NO₂Cl (Cmc2₁); r2SCAN+D4; average volume per atom: 17.8 Å³/atom
AuRbCl₂ (Pa3̄); DFT (r2SCAN); average volume per atom: 33.1 Å³/atom
Mn4TaS8 (P3m1); DFT (r2SCAN); average volume per atom: 18.8 Å³/atom
U₃PN₄ (R3̄m); DFT (r2SCAN); average volume per atom: 15.0 Å³/atom
ZrCs₂I₄Cl₂ (I4/mmm); r2SCAN+rVV10; average volume per atom: 39.8 Å³/atom
Pd₃Ba₂O₄Br₂ (I4/mmm); DFT (r2SCAN); average volume per atom: 22.1 Å³/atom
MoVMgO₄ (C222₁); r2SCAN+U; average volume per atom: 11.4 Å³/atom
Hf₃YN₄ (P3̄m1); DFT (r2SCAN); average volume per atom: 12.2 Å³/atom
SBr2 (Cc); r2SCAN+D4; average volume per atom: 30.6 Å³/atom
SrCsBr₃ (Pnma); DFT (PBE); average volume per atom: 42.3 Å³/atom
La₂CI₂ (P3̄m1); DFT (PBE); average volume per atom: 34.9 Å³/atom
KSnF5 (P63/mmc); DFT (PBE); average volume per atom: 35.9 Å³/atom
UO₃ (P2/m); DFT (r2SCAN); average volume per atom: 18.8 Å³/atom [experiment: UO3 (Pm-3m): volume 17.82 Å³/atom (diffraction)]
SrPdBi (Pnma); DFT (PBE); average volume per atom: 27.1 Å³/atom
BaAgTeF (P4/nmm); DFT (r2SCAN); average volume per atom: 25.1 Å³/atom
AlLaLi₂O₄ (I4̄2m); DFT (r2SCAN); average volume per atom: 11.2 Å³/atom